Simulation summary

Formula, Space group, measured, Method, Average volume per atom [Å³ per atom]
Pt5ZnSe, P4/mmm, -, AM05, 15.6
α-LiAlO2, R-3m, LiAlO2 (P41212): volume 10.52 Å³/atom (diffraction), GGA-PBEsol, 8.0